DFT results

## α-tetrafluoromethane, at 4 GPa
DFT-LDA results
remark: doubtful: the pseudopotential, basis or grid may have caused an error
mean atomic volume: 9.3 Å³/atom
expt.: CF4 (C2/c) at ambient pressure: volume 13.32 Å³/atom (diffraction)

## As5 In6 N1 (space group P31m)
CHGNet 0.3.0+D3(BJ) (machine-learned potential) results
mean atomic volume: 25.7 Å³/atom

## I1 Li2 O6 Y1 (space group R-3), at 8 GPa
GGA-PBEsol results
mean atomic volume: 10.8 Å³/atom

## delafossite silver indium oxide, -2.4% uniaxial strain along [1-100]
HSEsol results
mean atomic volume: 14.2 Å³/atom
expt.: unstrained AgInO2 (R-3m): volume 14.63 Å³/atom (diffraction)

## Al2 Cd3 Si2 Sr2 Zn1 (space group C2)
HSE results
mean atomic volume: 22.5 Å³/atom

## K2PtP2 (space group Cmcm)
r²SCAN results
mean atomic volume: 26.5 Å³/atom

## C1 Mo1 Nb1 Ru1 (space group P-6m2)
PET-OMAD-S (machine-learned potential) results
mean atomic volume: 13.0 Å³/atom

## V2Ru5Ir (space group Amm2)
HSE results
mean atomic volume: 13.3 Å³/atom

## Hg3Zn3Se4Te2 (space group Cm), at 0.5 GPa
PET-OMat-S+D3(BJ) (machine-learned potential) results
mean atomic volume: 27.6 Å³/atom

## Mg<sub>3</sub>N<sub>2</sub> (magnesium nitride) (space group R-3c)
r²SCAN results
mean atomic volume: 11.9 Å³/atom

## Ni1 Ti2 W1 (space group Fm-3m), +1.5% uniaxial strain along [001]
EAM (force field) results
mean atomic volume: 15.8 Å³/atom

## Co2 Nb1 Si2 Ta1 (space group P-4m2), +1.5% biaxial strain in the (001) plane
r2SCAN+rVV10 results
mean atomic volume: 14.9 Å³/atom

## F6 H3 K2 Na1 (space group C2/m)
DFT-LDA results
mean atomic volume: 13.8 Å³/atom

## Au3 Mg2 W1 (space group P4/mmm)
GGA-PBEsol results
mean atomic volume: 16.6 Å³/atom

## chalcopyrite Ga<sub>0.5</sub>Al<sub>0.5</sub>P
rSCAN results
mean atomic volume: 20.5 Å³/atom

## Ag3 Al2 Ga1 Se6 (space group P31m)
r²SCAN results
mean atomic volume: 21.6 Å³/atom